Calculated properties

monoclinic Nb₅VMo₂ (C2) | HSE06 | formation energy per atom: -0.06 eV per atom
B3N2As (I-4m2), +0.75% uniaxial strain along [110] | PBEsol | min. optical phonon freq. at Γ (imag. as negative): 254.6 1/cm | average κL at room temperature: 105.6 W/(m K) | κph(300 K) perpendicular to the c axis: 125.4 W/(m K) | isotopically pure lattice thermal conductivity κ_pure at room temperature, averaged over x, y and z: 109.9 W/(m K)
KAlSi (P-6m2) | PBEsol | elastic constant C33: 43.14 GPa | elastic constant C44: 11.78 GPa | polycrystalline Poisson's ratio ν (Hill average): 0.223 | longitudinal sound speed in the polycrystalline material: 5.919 km s⁻¹ | transverse sound velocity vt of the polycrystalline aggregate: 3.535 km s⁻¹ | Debye temperature ΘD from the average sound velocity: 384.5 K
hexagonal LuHAt₂ (P6₃/mmc), under 2 GPa pressure | rVV10 | cell volume per atom: 26.2 Å^3/atom
tetragonal YZnSi (I4₁md) | PBEsol | in-plane ρλ product: 15.79 10⁻¹⁶ Ω m² | ρλ product along [001]: 16.17 10⁻¹⁶ Ω m² | polycrystalline Poisson's ratio ν (Hill average): 0.213 | longitudinal sound speed in the polycrystalline material: 5.934 km s⁻¹ | transverse sound velocity vt of the polycrystalline aggregate: 3.583 km s⁻¹ | Debye temperature ΘD from the average sound velocity: 441.4 K
orthorhombic ordered In₀.₅Ga₀.₅P (Cmmm), under 6 GPa pressure | N12 | cell volume per atom: 21.9 Å^3/atom
PtB (I4/mmm) | PBEsol (remark: doubtful: it relaxed to a cell whose proportions differ from the given one's by over 8%) | cell volume per atom: 13.5 Å^3/atom [experimental value: PtB (P63/mmc): volume 9.91 Å³/atom (diffraction)]
monoclinic Ta₂Ag₃Pd (Pm) | PBEsol | Pd–neighbour distance averaged over the 10 closest atoms: 2.830 Å | Ag–neighbour distance averaged over the 10 closest atoms: 2.837 Å